Relaxed structures from a DFT study of interstitial W in Bi2Te3 (R-3m)

They can include metastable forms and reference structures, such as a clean host or a free molecule. Learned potentials proposed many of the starting structures, and made any amorphous part.

A periodic cell (Bi38Te57W, charge +4, atomic moments summing to 1.8 μB), relaxed in r2SCAN+rVV10:
96
Lattice="-4.3949 10.1496 -10.4599 -15.3822 3.8061 0 -4.3949 12.687 10.4599" pbc="T T T"
Bi -13.193 12.627 -8.405
Bi -17.601 12.675 -8.424
Bi -6.559 8.889 -8.321
Bi -8.786 12.72 -8.314
Te -4.364 7.586 -6.654
Te -15.401 11.409 -6.696
Te -6.558 11.453 -6.659
Te -17.568 15.23 -6.72
Te -13.204 15.18 -6.69
Te -8.835 15.293 -6.684
Te -10.991 11.436 -6.643
Te -11.02 6.306 -3.796
Te -6.588 6.324 -3.811
Te -8.797 10.145 -3.824
Te -4.389 10.133 -3.817
Te -17.56 10.156 -3.755
Te -13.216 10.174 -3.8
Te -15.424 14.006 -3.784
Te -10.996 14.016 -3.782
Te -6.594 13.969 -3.824
Te -17.592 17.779 -3.822
Te -8.748 17.752 -3.757
Te -13.163 17.955 -3.699
Bi -8.793 5.038 -2.141
Bi -11.019 8.87 -2.135
Bi -6.618 8.861 -2.116
Bi -17.636 12.694 -2.07
Bi -13.217 12.736 -2.124
Bi -8.811 12.686 -2.122
Bi -19.813 16.483 -2.138
Bi -15.48 16.542 -2.093
Bi -13.199 5.069 -2.012
Bi -4.386 5.131 -2.048
Bi -15.358 8.89 -2.029
Bi -10.832 16.487 -1.962
Bi -6.568 16.456 -2.046
Bi -17.606 20.229 -1.989
Bi -8.692 20.232 -1.984
Bi -13.144 20.308 -1.635
Te -8.796 7.558 -0.104
Te -11.033 11.442 -0.105
Te -6.57 11.449 -0.087
Te -10.975 3.818 0.033
Te -6.593 3.805 0.005
Te -2.212 3.792 -0.026
Te -13.16 7.623 0.001
Te -4.415 7.641 0.001
Te -15.362 11.421 0.025
Te -13.193 15.233 0.03
Te -8.786 15.215 -0.03
Te -17.596 15.259 -0.002
Te -19.765 18.999 0.007
Te -21.992 22.83 -0.022
Te -17.561 22.804 0.005
Te -8.813 22.825 0.006
Te -15.408 18.999 0.094
Te -10.942 19.005 0.106
Te -13.18 22.889 0.11
Bi -8.834 10.137 1.641
Bi -10.971 6.229 1.99
Bi -15.366 6.349 2.017
Bi -6.685 6.269 2.019
Bi -13.282 10.215 1.992
Bi -4.374 10.218 1.996
Bi -15.411 13.99 2.048
Bi -11.147 13.962 1.963
Bi -17.627 10.206 2.051
Bi -6.5 13.905 2.098
Bi -8.756 17.711 2.128
Bi -17.549 17.77 2.142
Bi -13.165 17.762 2.125
Bi -19.721 21.558 2.078
Bi -15.357 21.586 2.122
Te -15.394 8.906 3.734
Te -10.824 8.979 3.716
Te -6.753 8.97 3.696
Te -8.817 12.495 3.703
Te -17.63 12.715 3.755
Te -13.23 12.699 3.762
Te -10.979 16.432 3.784
Te -6.552 16.441 3.79
Te -19.77 16.476 3.827
Te -15.384 16.478 3.825
Te -17.586 20.313 3.823
Te -13.176 20.301 3.827
W -8.791 10.152 5.232
Te -6.758 11.319 6.748
Te -15.334 11.391 6.709
Te -17.57 15.198 6.734
Te -13.139 15.153 6.686
Te -8.77 15.267 6.697
Te -19.789 19.024 6.725
Te -10.828 11.328 6.77
Bi -15.334 13.899 8.413
Bi -10.894 14.025 8.446
Bi -6.607 14.066 8.476

A periodic cell (Bi38Te57W, charge +2, atomic moments summing to 1.7 μB), relaxed in r2SCAN+rVV10:
96
Lattice="-4.3949 10.1496 -10.4599 -15.3822 3.8061 0 -4.3949 12.687 10.4599" pbc="T T T"
Te -19.751 13.926 -10.414
Bi -17.563 12.655 -8.369
Bi -13.15 12.679 -8.418
Bi -8.779 12.68 -8.396
Te -4.395 7.579 -6.692
Te -15.352 11.396 -6.705
Te -10.999 11.428 -6.678
Te -6.597 11.415 -6.671
Te -17.572 15.208 -6.681
Te -13.203 15.209 -6.716
Te -8.796 15.21 -6.678
Te -10.979 6.319 -3.754
Te -6.558 6.304 -3.777
Te -13.192 10.137 -3.751
Te -8.803 10.134 -3.759
Te -4.397 10.146 -3.768
Te -17.565 10.219 -3.772
Te -6.594 13.935 -3.773
Te -15.359 13.951 -3.754
Te -10.981 13.959 -3.761
Te -17.578 17.73 -3.767
Te -13.2 17.769 -3.774
Te -8.786 17.769 -3.759
Bi -8.736 5.03 -2.073
Bi -4.331 5.114 -2.08
Bi -8.797 12.674 -2.058
Bi -19.787 16.47 -2.057
Bi -15.39 16.488 -2.067
Bi -6.606 16.472 -2.067
Bi -13.256 20.316 -2.12
Bi -10.997 8.867 -2.028
Bi -6.592 8.898 -2.039
Bi -15.41 8.953 -2.025
Bi -17.568 12.735 -2.029
Bi -13.154 12.682 -2.036
Bi -10.961 16.489 -2.021
Bi -17.646 20.241 -2.019
Bi -8.67 20.288 -2.011
Te -11.011 3.799 -0.045
Te -6.572 3.774 -0.029
Te -2.197 3.826 0.047
Te -13.215 7.586 -0.024
Te -8.784 7.608 0.017
Te -4.387 7.591 -0.006
Te -15.39 11.379 -0.035
Te -10.971 11.406 0.011
Te -6.59 11.366 -0.028
Te -17.586 15.24 0.022
Te -13.161 15.201 0.032
Te -8.817 15.23 -0.023
Te -19.776 19.037 -0.011
Te -15.37 19.039 0.002
Te -10.976 19.026 0.023
Te -21.98 22.833 -0.028
Te -17.552 22.807 -0.005
Te -13.206 22.794 0.047
Bi -11.016 6.326 2.023
Bi -6.599 6.279 2.032
Bi -13.17 10.126 2.025
Bi -8.756 10.06 2.003
Bi -4.456 10.084 2.017
Bi -11.021 13.987 2.016
Bi -8.892 17.745 1.988
Bi -17.572 17.794 2.004
Bi -13.185 17.766 2.046
Bi -15.376 6.337 2.083
Bi -17.573 10.142 2.101
Bi -6.616 13.934 2.147
Bi -15.403 13.969 2.06
Bi -19.723 21.508 2.073
Bi -15.359 21.562 2.099
Bi -10.976 21.558 2.085
Te -10.981 8.858 3.737
Te -13.187 12.673 3.74
Te -15.401 16.495 3.749
Te -6.598 8.825 3.761
Te -15.364 8.875 3.782
Te -17.602 12.692 3.763
Te -11.003 16.488 3.771
Te -17.579 20.284 3.797
Te -13.183 20.284 3.798
Te -8.835 12.634 3.887
Te -19.711 16.438 3.889
Te -6.605 16.552 3.892
W -6.582 13.939 5.015
Te -15.383 11.386 6.687
Te -11.03 11.376 6.664
Te -6.567 11.567 6.681
Te -8.652 15.131 6.671
Te -17.517 15.177 6.691
Te -13.148 15.181 6.694
Te -19.921 18.935 6.687
Bi -15.349 13.91 8.418
Bi -10.992 13.856 8.413
Bi -17.515 17.69 8.426
Bi -6.562 13.946 8.675

A periodic cell (Bi38Te57W), relaxed in r2SCAN+rVV10:
96
Lattice="-4.3949 10.1496 -10.4599 -15.3822 3.8061 0 -4.3949 12.687 10.4599" pbc="T T T"
Bi -6.584 8.881 -8.363
Bi -13.186 12.649 -8.429
Bi -17.591 12.684 -8.427
Bi -8.789 12.682 -8.357
Te -4.373 7.605 -6.665
Te -15.387 11.41 -6.712
Te -11.002 11.416 -6.674
Te -6.583 11.423 -6.661
Te -17.577 15.206 -6.698
Te -13.184 15.192 -6.67
Te -8.79 15.238 -6.669
Te -15.393 13.959 -3.75
Te -17.636 17.69 -3.755
Te -13.165 17.978 -3.785
Te -11.002 6.336 -3.726
Te -6.591 6.353 -3.732
Te -8.791 10.139 -3.723
Te -4.391 10.124 -3.72
Te -17.554 10.153 -3.725
Te -13.174 10.153 -3.719
Te -6.59 13.932 -3.729
Te -10.981 13.97 -3.722
Te -8.714 17.71 -3.729
Bi -15.419 16.495 -2.084
Bi -17.563 20.211 -2.067
Bi -13.198 5.062 -2.003
Bi -8.789 5.101 -2
Bi -4.379 5.123 -2.001
Bi -15.359 8.872 -2.004
Bi -10.986 8.871 -2.005
Bi -6.588 8.872 -2.007
Bi -17.556 12.68 -2.005
Bi -13.152 12.686 -1.976
Bi -8.787 12.678 -2.017
Bi -19.824 16.435 -1.972
Bi -10.905 16.5 -2.01
Bi -6.537 16.451 -1.995
Bi -8.77 20.237 -2.04
Bi -13.181 20.288 -1.774
Te -10.985 3.795 0.014
Te -6.584 3.767 -0.017
Te -2.205 3.756 -0.017
Te -13.177 7.596 0.03
Te -8.787 7.553 0.013
Te -4.396 7.632 0.048
Te -15.362 11.4 0.032
Te -11.011 11.425 0.019
Te -6.605 11.418 0.036
Te -17.546 15.244 0.011
Te -13.168 15.233 0.028
Te -8.806 15.239 -0.012
Te -19.713 19.01 0.011
Te -22.001 22.837 -0.022
Te -17.558 22.802 -0.012
Te -8.819 22.812 -0.002
Te -15.399 18.994 0.09
Te -10.948 19.004 0.084
Te -13.182 22.867 0.085
Bi -15.366 6.323 2.045
Bi -4.403 10.158 2.044
Bi -15.359 13.958 2.046
Bi -19.754 21.553 2.044
Bi -10.951 6.334 2.075
Bi -6.62 6.352 2.111
Bi -17.575 10.15 2.068
Bi -13.152 10.15 2.081
Bi -11.005 13.926 2.066
Bi -6.575 13.898 2.107
Bi -17.567 17.749 2.108
Bi -13.179 17.745 2.086
Bi -8.774 17.745 2.1
Bi -15.377 21.555 2.07
Bi -8.801 10.123 2.192
Te -15.374 8.861 3.763
Te -17.576 12.683 3.755
Te -13.175 12.674 3.789
Te -19.785 16.478 3.812
Te -15.377 16.463 3.812
Te -10.973 16.467 3.792
Te -6.557 16.472 3.776
Te -17.597 20.303 3.795
Te -13.19 20.295 3.798
Te -11.066 8.803 3.977
Te -6.483 8.833 3.986
Te -8.779 12.774 3.978
W -8.784 10.123 4.935
Te -10.777 11.291 6.672
Te -6.774 11.298 6.687
Te -15.346 11.382 6.723
Te -17.577 15.204 6.727
Te -13.159 15.194 6.706
Te -8.783 15.305 6.72
Te -19.787 19.015 6.727
Bi -15.342 13.944 8.438
Bi -10.947 14.019 8.426
Bi -6.636 13.983 8.419

A periodic cell (Bi38Te57W, charge -1, atomic moments summing to 0.8 μB), relaxed in r2SCAN+rVV10:
96
Lattice="-4.3949 10.1496 -10.4599 -15.3822 3.8061 0 -4.3949 12.687 10.4599" pbc="T T T"
Bi -8.786 12.646 -8.41
Bi -17.598 12.684 -8.417
Bi -13.237 12.659 -8.391
Te -4.398 7.549 -6.722
Te -15.417 11.38 -6.696
Te -11.006 11.408 -6.695
Te -6.584 11.404 -6.708
Te -17.578 15.248 -6.727
Te -13.2 15.245 -6.738
Te -8.838 15.239 -6.748
Te -8.836 10.12 -3.867
Te -11 6.314 -3.767
Te -6.612 6.254 -3.84
Te -17.582 10.145 -3.773
Te -4.392 10.128 -3.84
Te -13.211 10.151 -3.773
Te -15.411 13.949 -3.774
Te -11.075 13.987 -3.849
Te -6.609 13.976 -3.839
Te -8.759 17.744 -3.756
Te -17.611 17.777 -3.795
Te -13.3 17.737 -3.749
Bi -6.62 8.855 -2.168
Bi -8.839 12.684 -2.166
Bi -10.992 8.879 -2.089
Bi -17.59 12.685 -2.061
Bi -19.825 16.465 -2.118
Bi -15.518 16.456 -2.066
Bi -13.175 5.079 -1.996
Bi -8.793 5.12 -2.019
Bi -4.406 5.14 -2.036
Bi -15.39 8.942 -1.996
Bi -13.151 12.666 -2.035
Bi -10.974 16.465 -2.047
Bi -6.595 16.455 -2.037
Bi -17.682 20.249 -1.973
Bi -13.304 20.182 -1.987
Bi -8.733 20.256 -2.009
Te -6.673 11.387 -0.269
Te -4.452 7.569 -0.104
Te -8.792 7.652 -0.052
Te -10.967 11.4 -0.071
Te -8.876 15.207 -0.127
Te -10.989 3.81 0.018
Te -6.612 3.823 0.038
Te -2.226 3.818 0
Te -13.19 7.628 -0.015
Te -15.409 11.464 0.003
Te -17.7 15.206 0.026
Te -13.189 15.204 0.011
Te -19.83 18.938 0.035
Te -15.422 18.985 0.031
Te -10.998 19.018 -0.015
Te -21.978 22.797 0.02
Te -17.555 22.806 0.045
Te -13.18 22.827 0.012
Te -8.801 22.826 0.006
Bi -6.63 6.253 1.881
Bi -11.106 13.945 1.883
Bi -15.384 6.364 2.032
Bi -17.633 10.224 2.042
Bi -13.137 10.157 2.048
Bi -15.505 13.952 2.044
Bi -8.776 17.662 2.036
Bi -15.391 21.548 2.049
Bi -10.986 21.528 2.029
Bi -10.97 6.436 2.051
Bi -4.737 10.183 2.115
Bi -6.741 13.654 2.115
Bi -17.662 17.703 2.111
Bi -13.194 17.752 2.057
Bi -19.82 21.483 2.055
Bi -8.429 10.352 2.224
Te -15.403 8.924 3.72
Te -17.687 12.741 3.745
Te -13.216 12.711 3.712
Te -11.005 16.416 3.72
Te -6.603 16.373 3.735
Te -10.963 8.937 3.757
Te -15.388 16.485 3.768
Te -17.584 20.281 3.768
Te -13.181 20.276 3.771
W -6.325 11.574 4.043
Te -6.567 8.752 4.073
Te -8.888 12.781 4.058
Te -19.496 16.643 4.413
Te -15.387 11.412 6.726
Te -11.056 11.371 6.725
Te -13.187 15.199 6.725
Te -8.797 15.203 6.699
Te -6.617 11.389 6.763
Te -17.502 15.18 6.778
Te -19.777 19.107 6.77
Bi -10.983 13.893 8.365
Bi -15.323 13.939 8.488
Bi -6.616 14.042 8.453

A periodic cell (Bi38Te57W, charge +1, atomic moments summing to 0.9 μB), relaxed in r2SCAN+rVV10:
96
Lattice="-4.3949 10.1496 -10.4599 -15.3822 3.8061 0 -4.3949 12.687 10.4599" pbc="T T T"
Bi -13.198 12.637 -8.447
Bi -17.601 12.687 -8.445
Bi -8.797 12.684 -8.365
Te -4.382 7.611 -6.687
Te -15.399 11.414 -6.726
Te -11.007 11.42 -6.683
Te -6.584 11.421 -6.677
Te -17.58 15.209 -6.719
Te -13.201 15.176 -6.69
Te -8.805 15.238 -6.68
Te -10.999 6.345 -3.758
Te -6.589 6.355 -3.761
Te -8.788 10.14 -3.758
Te -4.389 10.122 -3.753
Te -6.586 13.925 -3.764
Te -15.396 13.968 -3.758
Te -10.979 13.965 -3.751
Te -17.626 17.695 -3.783
Te -8.727 17.72 -3.773
Te -13.174 17.935 -3.782
Te -17.553 10.161 -3.745
Te -13.177 10.163 -3.745
Bi -15.444 16.508 -2.091
Bi -17.56 20.214 -2.086
Bi -8.746 20.241 -2.06
Bi -13.194 5.072 -2.03
Bi -8.788 5.103 -2.034
Bi -4.383 5.137 -2.016
Bi -15.356 8.886 -2.027
Bi -10.986 8.875 -2.041
Bi -6.595 8.871 -2.042
Bi -17.579 12.691 -2.041
Bi -13.15 12.691 -2.001
Bi -8.792 12.677 -2.046
Bi -19.835 16.443 -2.004
Bi -10.883 16.496 -2.026
Bi -6.541 16.459 -2.037
Bi -13.158 20.294 -1.793
Te -21.998 22.839 -0.05
Te -10.984 3.8 -0.004
Te -6.588 3.78 -0.026
Te -2.21 3.773 -0.028
Te -13.175 7.605 0.014
Te -8.787 7.559 -0.018
Te -4.405 7.645 0.041
Te -15.353 11.403 0.042
Te -11.008 11.433 -0.004
Te -6.599 11.424 0.007
Te -17.552 15.246 0.012
Te -13.16 15.228 0.034
Te -8.802 15.236 -0.03
Te -19.727 19.018 -0.021
Te -10.956 19.008 0.047
Te -17.556 22.805 -0.04
Te -15.4 19.001 0.068
Te -13.188 22.871 0.058
Bi -15.373 6.322 2.027
Bi -10.957 6.31 2.027
Bi -13.194 10.173 2.044
Bi -4.388 10.188 2.034
Bi -11.039 13.939 2.03
Bi -19.75 21.566 2.03
Bi -6.649 6.302 2.07
Bi -17.598 10.167 2.065
Bi -6.558 13.907 2.062
Bi -15.368 13.969 2.051
Bi -8.771 17.745 2.09
Bi -17.561 17.766 2.104
Bi -13.173 17.764 2.074
Bi -15.381 21.569 2.061
Bi -10.989 21.571 2.08
Bi -8.805 10.127 2.167
Te -15.385 8.865 3.746
Te -17.59 12.695 3.758
Te -13.183 12.683 3.783
Te -19.792 16.499 3.802
Te -15.375 16.489 3.801
Te -10.979 16.478 3.775
Te -6.563 16.482 3.75
Te -17.597 20.321 3.786
Te -13.194 20.307 3.788
Te -11.06 8.804 3.926
Te -6.538 8.852 3.895
Te -8.775 12.78 3.939
W -8.784 10.133 4.974
Te -10.8 11.311 6.642
Te -6.754 11.331 6.682
Te -15.339 11.386 6.693
Te -17.575 15.212 6.699
Te -13.15 15.195 6.673
Te -8.773 15.319 6.696
Te -19.789 19.031 6.713
Bi -15.328 13.944 8.402
Bi -10.929 14.018 8.381
Bi -6.631 14.023 8.433
Te -4.424 12.666 10.432

A periodic cell (Bi38Te57W, charge +3, atomic moments summing to 2.5 μB), relaxed in r2SCAN+rVV10:
96
Lattice="-4.3949 10.1496 -10.4599 -15.3822 3.8061 0 -4.3949 12.687 10.4599" pbc="T T T"
Bi -13.192 12.637 -8.413
Bi -17.6 12.682 -8.426
Bi -6.567 8.887 -8.348
Bi -8.785 12.71 -8.344
Te -4.373 7.594 -6.67
Te -15.397 11.414 -6.699
Te -10.989 11.429 -6.661
Te -6.566 11.444 -6.672
Te -17.569 15.233 -6.72
Te -13.2 15.184 -6.693
Te -8.828 15.272 -6.694
Te -11.014 6.318 -3.789
Te -6.589 6.335 -3.801
Te -8.794 10.147 -3.813
Te -4.39 10.137 -3.804
Te -17.562 10.154 -3.761
Te -13.206 10.168 -3.792
Te -15.416 13.998 -3.775
Te -10.993 14.003 -3.781
Te -6.591 13.966 -3.813
Te -8.748 17.75 -3.765
Te -17.587 17.77 -3.807
Te -13.171 17.894 -3.732
Bi -8.794 5.053 -2.119
Bi -11.011 8.876 -2.115
Bi -6.61 8.868 -2.1
Bi -17.624 12.691 -2.069
Bi -13.212 12.73 -2.107
Bi -8.804 12.691 -2.11
Bi -19.805 16.488 -2.114
Bi -15.465 16.538 -2.069
Bi -13.197 5.071 -2.021
Bi -4.386 5.125 -2.048
Bi -15.36 8.887 -2.035
Bi -10.86 16.497 -1.988
Bi -6.569 16.467 -2.049
Bi -17.586 20.238 -2.008
Bi -8.711 20.235 -1.996
Bi -13.143 20.304 -1.732
Te -8.794 7.572 -0.076
Te -11.021 11.439 -0.076
Te -6.574 11.448 -0.069
Te -10.977 3.818 0.025
Te -6.593 3.807 0
Te -2.209 3.793 -0.026
Te -13.163 7.623 0.001
Te -4.414 7.637 0.001
Te -15.365 11.419 0.018
Te -13.185 15.231 0.019
Te -8.792 15.22 -0.024
Te -17.594 15.25 -0.006
Te -19.765 19.008 0.004
Te -21.986 22.834 -0.022
Te -17.559 22.811 -0.003
Te -8.811 22.827 -0.003
Te -15.4 19.003 0.069
Te -10.954 19.01 0.072
Te -13.18 22.877 0.072
Bi -8.833 10.145 1.73
Bi -15.37 6.347 2.018
Bi -10.964 6.252 2
Bi -6.676 6.285 2.02
Bi -17.621 10.191 2.045
Bi -13.263 10.213 1.996
Bi -4.39 10.211 2.005
Bi -15.406 13.981 2.044
Bi -11.116 13.953 1.983
Bi -6.511 13.915 2.068
Bi -8.762 17.721 2.103
Bi -17.553 17.768 2.11
Bi -13.17 17.759 2.106
Bi -19.732 21.565 2.069
Bi -15.364 21.581 2.099
Te -15.391 8.901 3.734
Te -6.702 8.939 3.736
Te -10.873 8.953 3.727
Te -8.808 12.556 3.73
Te -17.623 12.709 3.749
Te -13.226 12.7 3.763
Te -10.98 16.445 3.776
Te -19.77 16.486 3.804
Te -15.384 16.481 3.807
Te -6.56 16.456 3.775
Te -17.583 20.31 3.803
Te -13.179 20.301 3.808
W -8.791 10.15 5.229
Te -6.708 11.346 6.731
Te -15.34 11.397 6.706
Te -10.881 11.361 6.724
Te -17.572 15.203 6.725
Te -13.144 15.179 6.688
Te -8.775 15.266 6.691
Te -19.786 19.026 6.716
Bi -15.338 13.916 8.409
Bi -10.904 14.015 8.438
Bi -6.614 14.047 8.455

A periodic cell (Bi38Te57W, charge +5, atomic moments summing to 1.1 μB), relaxed in r2SCAN+rVV10 with forces of up to 0.11 eV/Å left:
96
Lattice="-4.3949 10.1496 -10.4599 -15.3822 3.8061 0 -4.3949 12.687 10.4599" pbc="T T T"
Bi -17.615 12.679 -8.452
Bi -13.207 12.631 -8.427
Bi -6.57 8.896 -8.333
Bi -8.802 12.743 -8.315
Te -4.371 7.592 -6.673
Te -15.414 11.417 -6.721
Te -11.008 11.438 -6.661
Te -6.574 11.458 -6.672
Te -17.586 15.229 -6.743
Te -13.221 15.181 -6.709
Te -8.855 15.303 -6.693
Te -8.815 10.147 -3.851
Te -11.032 6.312 -3.829
Te -6.599 6.333 -3.841
Te -4.407 10.138 -3.848
Te -17.573 10.157 -3.787
Te -13.232 10.177 -3.831
Te -15.441 14.004 -3.811
Te -11.007 14.018 -3.804
Te -6.605 13.967 -3.848
Te -8.762 17.743 -3.782
Te -17.6 17.77 -3.845
Te -13.173 17.957 -3.722
Bi -8.808 5.046 -2.174
Bi -11.038 8.873 -2.165
Bi -13.231 12.739 -2.155
Bi -19.825 16.488 -2.17
Bi -4.396 5.132 -2.078
Bi -15.376 8.891 -2.058
Bi -6.634 8.861 -2.145
Bi -17.658 12.693 -2.103
Bi -8.826 12.686 -2.15
Bi -15.487 16.54 -2.11
Bi -6.571 16.465 -2.073
Bi -13.215 5.066 -2.05
Bi -10.826 16.479 -1.959
Bi -17.598 20.234 -2.021
Bi -8.717 20.239 -2.033
Bi -13.13 20.353 -1.649
Te -2.226 3.79 -0.053
Te -8.81 7.562 -0.126
Te -11.046 11.447 -0.124
Te -6.584 11.454 -0.1
Te -8.793 15.217 -0.051
Te -22.003 22.834 -0.055
Te -10.986 3.816 0.001
Te -6.604 3.81 -0.026
Te -13.177 7.621 -0.021
Te -4.433 7.646 -0.021
Te -15.383 11.427 0.005
Te -13.198 15.227 0.018
Te -17.608 15.255 -0.021
Te -19.784 18.998 -0.008
Te -17.569 22.804 -0.028
Te -15.409 19.001 0.059
Te -10.943 19.014 0.081
Te -13.181 22.898 0.085
Bi -8.835 10.157 1.612
Bi -10.989 6.224 1.966
Bi -15.384 6.349 1.996
Bi -6.709 6.293 2.009
Bi -17.642 10.21 2.031
Bi -13.309 10.22 1.96
Bi -4.364 10.224 1.965
Bi -11.143 13.95 1.965
Bi -15.412 13.995 2.039
Bi -19.734 21.569 2.045
Bi -6.49 13.909 2.085
Bi -8.761 17.716 2.115
Bi -17.542 17.786 2.106
Bi -13.165 17.761 2.099
Bi -15.367 21.59 2.099
Te -15.411 8.905 3.709
Te -10.85 8.966 3.697
Te -6.773 8.974 3.681
Te -8.822 12.483 3.699
Te -17.639 12.715 3.74
Te -13.24 12.694 3.748
Te -10.985 16.438 3.768
Te -19.758 16.482 3.799
Te -15.387 16.491 3.801
Te -6.554 16.453 3.771
Te -17.593 20.323 3.793
Te -13.187 20.306 3.803
W -8.846 10.089 5.21
Te -10.839 11.33 6.746
Te -6.771 11.324 6.708
Te -15.341 11.387 6.678
Te -17.58 15.199 6.694
Te -13.149 15.162 6.657
Te -8.785 15.272 6.665
Te -19.8 19.03 6.691
Bi -15.351 13.898 8.378
Bi -10.914 14.052 8.428
Bi -6.618 14.066 8.434
Te -4.429 12.677 10.432

A periodic cell (Bi20Te30W, charge +4, atomic moments summing to 1.8 μB), relaxed in r2SCAN+rVV10 with forces of up to 0.14 eV/Å left:
51
Lattice="-10.9873 3.8061 0 -2.1975 6.3435 -10.4599 -2.1975 -8.8809 -10.4599" pbc="T T T"
Te -4.399 -2.541 -20.872
Bi -8.864 -0.074 -19.165
Bi -13.296 0.105 -18.867
Te -6.771 -1.247 -17.156
Te -8.785 2.301 -17.159
Te -10.934 -1.189 -17.064
Te -13.234 2.491 -17.026
W -8.752 -0.044 -15.628
Te -13.223 -2.534 -14.312
Te -4.341 -2.54 -14.263
Te -10.794 1.216 -14.158
Te -6.67 1.169 -14.193
Te -13.168 5.072 -14.172
Te -8.782 -2.343 -14.144
Bi -13.185 -0.101 -12.573
Bi -11.148 -3.862 -12.515
Bi -6.633 3.838 -12.535
Bi -13.213 7.607 -12.458
Bi -6.502 -3.806 -12.448
Bi -4.308 -0.148 -12.441
Bi -10.917 3.968 -12.402
Bi -8.735 0.081 -12.102
Te -4.357 -5.085 -10.503
Te -8.827 -5.043 -10.523
Te -6.629 6.247 -10.526
Te -13.175 2.495 -10.435
Te -4.433 2.515 -10.395
Te -10.959 6.327 -10.444
Te -11.015 -1.303 -10.332
Te -6.564 -1.322 -10.301
Te -8.768 2.597 -10.296
Bi -4.477 4.861 -8.455
Bi -8.884 -2.574 -8.383
Bi -2.179 1.219 -8.391
Bi -4.248 -2.532 -8.325
Bi -6.593 1.183 -8.267
Bi -8.763 5.042 -8.264
Bi -2.19 -6.269 -8.243
Bi -10.926 1.24 -8.229
Te -2.225 3.754 -6.677
Te -4.38 -0.071 -6.57
Te -6.608 3.739 -6.556
Te -11.003 3.778 -6.57
Te -2.178 -3.849 -6.502
Te -8.808 -0.108 -6.544
Te -2.197 -1.29 -3.804
Te -6.577 -1.231 -3.818
Te -8.818 2.57 -3.81
Te -4.386 2.609 -3.82
Bi -2.277 1.246 -2.134
Bi -6.608 1.317 -2.103

A periodic cell (Bi38Te57W), relaxed in r2SCAN+rVV10:
96
Lattice="-4.3949 10.1496 -10.4599 -15.3822 3.8061 0 -4.3949 12.687 10.4599" pbc="T T T"
Bi -17.639 12.736 -8.466
Bi -13.198 12.702 -8.42
Bi -8.745 12.738 -8.389
Te -15.46 11.466 -6.762
Te -17.568 15.267 -6.77
Te -4.409 7.63 -6.741
Te -11.041 11.466 -6.687
Te -6.498 11.46 -6.737
Te -8.638 15.227 -6.66
Te -13.224 15.264 -6.74
Te -13.217 10.169 -4.296
Te -10.975 6.265 -3.824
Te -17.655 10.203 -3.81
Te -8.688 10.253 -3.807
Te -15.408 14.039 -3.762
Te -10.905 14.045 -3.791
Te -6.601 6.369 -3.73
Te -4.339 10.173 -3.692
Te -6.541 13.985 -3.675
Te -17.577 17.815 -3.683
Te -13.172 17.804 -3.691
Te -8.768 17.813 -3.69
Bi -13.174 5.127 -2.08
Bi -15.606 8.748 -2.084
Bi -10.702 8.759 -2.086
Bi -17.5 12.676 -2.056
Bi -8.773 5.058 -2.035
Bi -4.404 5.103 -2.049
Bi -6.538 8.928 -2.045
Bi -8.779 12.707 -2.043
Bi -13.134 13.005 -2.015
Bi -19.743 16.517 -1.982
Bi -10.94 16.539 -2.02
Bi -6.569 16.517 -1.987
Bi -15.372 16.562 -2.013
Bi -17.557 20.343 -1.968
Bi -13.178 20.331 -1.971
Bi -8.784 20.341 -1.986
W -13.161 10.161 -1.85
Te -13.18 7.828 -0.123
Te -15.19 11.294 -0.111
Te -11.103 11.355 -0.118
Te -6.588 3.809 0.038
Te -15.394 3.874 -0.02
Te -11.008 3.86 -0.005
Te -4.359 7.6 0
Te -6.6 11.425 0.007
Te -17.541 15.185 0.008
Te -8.803 15.231 0.026
Te -19.78 19.039 0.039
Te -11.002 19.055 0.044
Te -21.983 22.853 0.027
Te -17.598 22.862 0.047
Te -13.208 22.857 0.036
Te -2.342 3.736 0.104
Te -8.602 7.533 0.129
Te -15.385 19.072 0.059
Te -13.181 15.464 0.164
Bi -15.386 6.384 2.001
Bi -10.973 6.38 1.998
Bi -17.579 10.127 2.04
Bi -8.799 10.128 2.022
Bi -4.39 10.139 2.008
Bi -15.352 13.936 2.009
Bi -11.019 13.965 2.025
Bi -17.599 17.715 2.01
Bi -8.81 17.765 2.04
Bi -6.581 6.344 2.07
Bi -6.626 13.948 2.054
Bi -13.211 17.793 2.121
Bi -19.799 21.572 2.066
Bi -15.383 21.62 2.103
Bi -11.026 21.583 2.059
Bi -13.182 10.142 2.238
Te -6.606 8.913 3.718
Te -17.558 12.679 3.708
Te -8.823 12.671 3.721
Te -15.401 16.409 3.724
Te -19.786 16.46 3.719
Te -10.984 16.454 3.743
Te -6.618 16.484 3.747
Te -17.593 20.223 3.723
Te -15.371 8.871 3.797
Te -10.928 8.858 3.793
Te -13.17 12.72 3.796
Te -13.173 20.462 3.824
Te -19.798 18.95 6.637
Te -8.817 15.231 6.742
Te -15.382 11.447 6.784
Te -10.99 11.442 6.781
Te -6.61 11.418 6.755
Te -17.584 15.241 6.766
Te -13.179 15.226 6.758
Bi -6.59 13.955 8.415
Bi -15.369 13.984 8.471
Bi -10.965 13.978 8.485
